Relaxed structures from a DFT study of Be on Ba's site in BaTiO3 (P4mm)

They can include metastable forms and reference structures, such as a clean host or a free molecule. Learned potentials proposed many of the starting structures, and made any amorphous part.

A periodic cell (Ba11BeO36Ti12), relaxed in r2SCAN with forces of up to 0.18 eV/Å left:
60
Lattice="-3.972 -7.944 -4.1134 3.972 -7.944 4.1134 -7.944 3.972 4.1134" pbc="T T T"
Ti -5.896 -6.008 -2.174
O -1.929 -11.966 -1.979
O -3.96 -9.971 -1.957
O -5.973 -7.931 -1.961
O -1.946 -7.947 -1.964
O -7.98 -5.917 -1.979
O -3.953 -5.911 -1.964
Ba -0.016 -11.962 -0.007
Ba -3.982 -7.952 -0.019
Ba -7.983 -3.981 -0.025
Ba -3.973 -3.97 -0.008
Ba -0.016 -3.931 -0.007
O -1.988 -9.934 0.147
O -9.891 -6.004 0.149
O -5.972 -5.976 0.131
O -1.974 -5.966 0.12
O -5.965 -1.965 0.115
O -2.015 -2.014 0.123
O -2.029 -13.853 0.154
O -5.982 -9.95 0.167
Ti -2.015 -5.981 1.949
Ti -9.994 -5.907 1.937
Ti -9.964 -2.046 1.942
Ti -1.954 -1.943 1.907
Ti -1.993 -9.957 1.979
Ti -5.954 -9.931 2.001
Ti -6.023 -5.962 1.958
Ti -5.993 -1.98 1.951
O -1.961 -11.887 2.146
O -4.001 -9.97 2.126
O 0.034 -9.879 2.117
O -6.022 -7.985 2.139
O -1.991 -7.944 2.131
O -7.928 -5.957 2.136
O -3.967 -5.985 2.096
O 0.038 -6.012 2.12
O -5.964 -3.971 2.091
O -1.963 -3.987 2.107
O -7.92 -1.991 2.129
O -3.975 -1.955 2.098
O -6.02 0.042 2.129
O -9.861 0.055 2.121
Ba -3.959 -3.961 3.888
Ba -3.964 -7.931 4.093
Ba 0.044 -7.935 4.11
Ba -7.948 -3.974 4.108
Ba -0.011 -3.978 4.105
Ba -3.975 -0.015 4.093
O -5.909 -9.885 4.262
O -5.929 -5.932 4.254
O -2.002 -5.933 4.262
O -5.931 -2.008 4.262
Ti -5.975 -5.982 6.108
Ti -1.952 -5.955 6.107
Ti -5.988 -1.965 6.11
O -3.973 -5.676 6.35
O -2.183 -3.973 6.346
O -5.739 -3.968 6.355
O -3.969 -2.269 6.364
Be -4.021 -3.98 6.647

A periodic cell (Ba11BeO36Ti12, charge +2), relaxed in r2SCAN with forces of up to 0.12 eV/Å left:
60
Lattice="-3.972 -7.944 -4.1134 3.972 -7.944 4.1134 -7.944 3.972 4.1134" pbc="T T T"
Ti -5.871 -5.991 -2.219
O -3.958 -9.958 -1.965
O -5.972 -7.913 -1.991
O -1.961 -7.919 -2.001
O -7.95 -5.911 -1.984
O -3.954 -5.892 -2.008
Ba -3.982 -7.917 -0.068
Ba -4.006 -11.862 0.002
Ba -0.016 -11.887 0.014
Ba -7.925 -3.988 -0.005
Ba -3.995 -3.969 -0.021
O -2.066 -13.79 0.112
O -1.969 -9.888 0.137
O -9.916 -5.962 0.116
O -2.001 -5.944 0.1
O -5.949 -1.953 0.121
O -2.008 -1.985 0.08
O -5.956 -5.966 0.153
O -6.048 -9.939 0.29
Ti -10.012 -5.861 1.908
Ti -2.071 -5.931 1.924
Ti -9.973 -2.055 1.891
Ti -5.971 -2.004 1.942
Ti -1.969 -1.929 1.861
Ti -1.896 -9.903 1.957
Ti -6.031 -5.949 1.974
Ti 1.785 -5.802 2.011
O -1.951 -11.852 2.126
Ti -5.736 -9.868 2.085
O -3.945 -9.912 2.125
O 0.072 -9.835 2.104
O -9.837 -7.95 2.138
O -1.97 -7.92 2.124
O -3.97 -5.976 2.107
O -7.926 -5.931 2.124
O -0.023 -5.91 2.105
O -5.955 -3.946 2.103
O -1.988 -3.949 2.089
O -7.942 -1.964 2.088
O -3.968 -1.94 2.09
O -5.978 0.048 2.117
O -9.879 0.052 2.096
O -6.048 -7.987 2.171
O 2.023 -7.861 2.215
O -6.123 -11.859 2.309
Ba -3.962 -3.945 3.956
Ba -3.929 -7.893 4.117
Ba 0.019 -7.92 4.118
Ba -7.945 -3.933 4.068
Ba -7.962 0.048 4.071
Ba -3.953 0.015 4.08
O -5.982 -9.877 4.181
O -5.913 -5.919 4.267
O -1.981 -5.904 4.282
O -5.911 -1.957 4.308
Ti -5.956 -6.05 6.1
Ti -1.859 -6.034 6.101
O -3.96 -5.731 6.376
O -4.627 -3.199 6.579
Be -3.565 -4.322 6.855

A periodic cell (Ba11BeO36Ti12, charge +2), relaxed in HSE06:
60
Lattice="-3.972 -7.944 -4.1134 3.972 -7.944 4.1134 -7.944 3.972 4.1134" pbc="T T T"
Ti -5.863 -6.003 -2.234
O -1.892 -11.935 -1.958
O -3.949 -9.956 -1.966
O -5.972 -7.905 -1.991
O -1.953 -7.917 -2.006
O -7.959 -5.903 -1.973
O -3.947 -5.891 -2.011
Ba -3.98 -7.912 -0.081
Ba -0.017 -11.883 0.012
Ba -7.915 -3.995 -0.012
Ba -3.994 -3.978 -0.023
O -2.071 -13.791 0.141
O -9.898 -5.986 0.149
O -2.009 -5.951 0.123
O -5.947 -1.95 0.144
O -2.024 -1.998 0.103
O -1.963 -9.884 0.159
O -5.954 -5.969 0.182
O -6.048 -9.938 0.322
Ti -1.983 -1.943 1.846
Ti -1.887 -9.909 1.939
Ti -10.024 -5.868 1.895
Ti -2.081 -5.948 1.909
Ti -9.969 -2.067 1.865
Ti -5.977 -2.007 1.923
Ti -6.04 -5.946 1.963
Ti 1.77 -5.801 1.987
O -1.941 -11.831 2.13
Ti -5.717 -9.857 2.079
O -3.946 -9.914 2.128
O 0.069 -9.84 2.105
O -1.969 -7.918 2.133
O -3.956 -5.972 2.119
O -7.901 -5.919 2.135
O -0.02 -5.904 2.105
O -5.945 -3.94 2.107
O -1.993 -3.944 2.091
O -7.935 -1.966 2.093
O -3.967 -1.933 2.097
O -9.876 0.068 2.094
O -5.982 0.059 2.116
O -6.039 -7.99 2.19
O 2.009 -7.851 2.222
O -6.126 -11.852 2.318
Ba -3.953 -3.938 3.935
Ba -3.918 -7.893 4.106
Ba 0.015 -7.923 4.112
Ba -7.949 -3.928 4.051
Ba -0.038 -3.918 4.098
Ba -7.975 0.044 4.057
Ba -3.946 0.013 4.066
O -5.958 -9.868 4.202
O -5.913 -5.922 4.285
O -1.98 -5.904 4.308
O -5.921 -1.948 4.32
Ti -5.965 -6.062 6.078
Ti -1.855 -6.035 6.09
O -3.969 -5.733 6.374
O -4.668 -3.216 6.547
Be -3.58 -4.312 6.803

A periodic cell (Ba11BeO36Ti12), relaxed in HSE06 with forces of up to 0.14 eV/Å left:
60
Lattice="-3.972 -7.944 -4.1134 3.972 -7.944 4.1134 -7.944 3.972 4.1134" pbc="T T T"
Ti -5.899 -6.007 -2.184
O -1.923 -11.975 -1.973
O -3.954 -9.975 -1.953
O -5.986 -7.927 -1.954
O -1.944 -7.946 -1.953
O -7.99 -5.912 -1.976
O -3.955 -5.905 -1.951
O -1.917 -3.905 -1.979
Ba -3.985 -7.954 -0.035
Ba -7.992 -3.982 -0.034
Ba -3.979 -3.967 -0.021
O -5.971 -1.962 0.142
O -2.034 -13.851 0.184
O -5.98 -9.949 0.2
O -1.986 -9.933 0.177
O -9.886 -6.012 0.178
O -5.975 -5.978 0.163
O -1.973 -5.971 0.15
O -2.021 -2.017 0.154
Ti -6.03 -5.964 1.945
Ti -2.017 -5.984 1.933
Ti -9.995 -5.905 1.923
Ti -9.972 -2.051 1.927
Ti -6.003 -1.981 1.931
Ti -1.958 -1.941 1.898
Ti -1.994 -9.958 1.962
Ti -5.956 -9.938 1.988
O -3.999 -9.975 2.133
O 0.044 -9.873 2.126
O -6.023 -7.991 2.141
O -1.994 -7.942 2.135
O -7.914 -5.955 2.143
O -3.958 -5.985 2.102
O 0.051 -6.02 2.126
O -5.956 -3.971 2.093
O -1.962 -3.99 2.11
O -7.916 -1.992 2.135
O -3.977 -1.955 2.104
O -6.027 0.046 2.129
O -1.957 -11.877 2.155
Ba -3.96 -3.958 3.868
Ba -7.954 -7.988 4.089
Ba -3.978 -7.933 4.076
Ba 0.036 -7.939 4.09
Ba -7.94 -3.976 4.083
Ba -0.003 -3.98 4.08
Ba -7.958 0.037 4.082
Ba -3.989 -0.008 4.071
O -5.904 -9.88 4.294
O -5.927 -5.93 4.279
O -2.001 -5.935 4.288
O -5.929 -2.007 4.283
Ti -5.972 -5.979 6.085
Ti -1.959 -5.955 6.087
Ti -5.985 -1.967 6.085
O -3.969 -5.671 6.343
O -2.172 -3.974 6.336
O -5.733 -3.966 6.352
O -3.964 -2.268 6.355
Be -4.023 -3.977 6.608

A periodic cell (Ba11BeO36Ti12, charge +2), relaxed in DD-RSH-CAM with forces of up to 0.11 eV/Å left:
60
Lattice="-3.972 -7.944 -4.1134 3.972 -7.944 4.1134 -7.944 3.972 4.1134" pbc="T T T"
Ti -5.865 -6.007 -2.248
O -1.902 -11.937 -1.959
O -3.946 -9.951 -1.979
O -5.973 -7.901 -1.999
O -1.952 -7.919 -2.016
O -7.962 -5.908 -1.972
O -3.95 -5.893 -2.018
Ba -3.982 -7.921 -0.085
Ba -0.018 -11.874 0.008
Ba -7.908 -4.002 -0.015
Ba -4.001 -3.978 -0.025
O -2.072 -13.793 0.138
O -2.011 -5.953 0.125
O -2.03 -1.998 0.094
O -1.965 -9.884 0.169
O -9.889 -5.995 0.155
O -5.946 -5.977 0.2
O -5.945 -1.95 0.152
O -6.043 -9.938 0.357
Ti -1.983 -1.943 1.826
Ti -1.89 -9.913 1.939
Ti -2.075 -5.951 1.901
Ti -10.024 -5.869 1.89
Ti -9.973 -2.073 1.862
Ti -5.977 -2.006 1.92
Ti -6.032 -5.947 1.972
Ti 1.759 -5.801 1.99
O -1.936 -11.834 2.124
Ti -5.701 -9.854 2.1
O -3.933 -9.919 2.14
O 0.063 -9.845 2.101
O -1.964 -7.91 2.127
O -3.945 -5.963 2.12
O -7.891 -5.927 2.136
O -0.029 -5.903 2.105
O -5.944 -3.936 2.107
O -1.99 -3.929 2.083
O -7.932 -1.969 2.088
O -3.957 -1.934 2.096
O -9.882 0.067 2.093
O -5.978 0.06 2.12
O -6.017 -7.986 2.202
O 1.994 -7.85 2.215
O -6.145 -11.848 2.328
Ba -3.948 -3.931 3.923
Ba -7.948 -3.936 4.043
Ba -7.976 0.046 4.048
Ba -3.908 -7.881 4.113
Ba 0.008 -7.926 4.112
Ba -0.039 -3.917 4.096
Ba -3.937 0.002 4.067
O -5.949 -9.865 4.208
O -5.913 -5.917 4.297
O -1.977 -5.897 4.33
O -5.931 -1.947 4.333
Ti -5.971 -6.065 6.084
Ti -1.858 -6.033 6.102
O -3.977 -5.724 6.372
O -4.69 -3.221 6.526
Be -3.598 -4.305 6.782

A periodic cell (Ba11BeO36Ti12), relaxed in DD-RSH-CAM with forces of up to 0.17 eV/Å left:
60
Lattice="-3.972 -7.944 -4.1134 3.972 -7.944 4.1134 -7.944 3.972 4.1134" pbc="T T T"
Ti -5.89 -6.013 -2.178
O -1.921 -11.981 -1.97
O -3.951 -9.973 -1.956
O -5.983 -7.926 -1.954
O -1.947 -7.947 -1.955
O -7.995 -5.91 -1.978
O -3.952 -5.907 -1.95
O -1.916 -3.896 -1.977
Ba -3.986 -7.956 -0.028
Ba -7.993 -3.983 -0.034
Ba -3.977 -3.965 -0.025
O -2.031 -13.85 0.201
O -5.976 -9.946 0.206
O -1.988 -9.934 0.187
O -9.889 -6.011 0.191
O -5.976 -5.982 0.171
O -1.972 -5.973 0.155
O -5.971 -1.961 0.15
O -2.017 -2.014 0.164
Ti -6.04 -5.963 1.947
Ti -2.021 -5.987 1.932
Ti -10.002 -5.898 1.924
Ti -9.974 -2.061 1.93
Ti -6.01 -1.981 1.932
Ti -1.955 -1.936 1.897
Ti -1.996 -9.96 1.965
Ti -5.958 -9.943 1.987
O -3.999 -9.973 2.133
O 0.046 -9.869 2.126
O -6.022 -7.992 2.138
O -1.996 -7.939 2.134
O -7.91 -5.954 2.143
O -3.949 -5.985 2.099
O 0.058 -6.022 2.123
O -5.954 -3.971 2.09
O -1.96 -3.99 2.105
O -7.913 -1.995 2.135
O -3.971 -1.956 2.101
O -6.027 0.046 2.124
O -1.956 -11.872 2.157
Ba -3.963 -3.96 3.856
Ba -7.952 -7.989 4.09
Ba -3.987 -7.936 4.079
Ba 0.039 -7.937 4.088
Ba -7.941 -3.977 4.085
Ba -0.001 -3.981 4.075
Ba -7.955 0.038 4.08
Ba -3.996 -0.005 4.069
O -5.909 -9.885 4.306
O -5.931 -5.932 4.282
O -1.995 -5.936 4.293
O -5.931 -2.004 4.286
Ti -5.973 -5.978 6.083
Ti -1.959 -5.952 6.085
Ti -5.985 -1.967 6.08
O -3.969 -5.659 6.33
O -5.73 -3.965 6.34
O -2.173 -3.974 6.324
O -3.961 -2.281 6.342
Be -4.032 -3.978 6.592
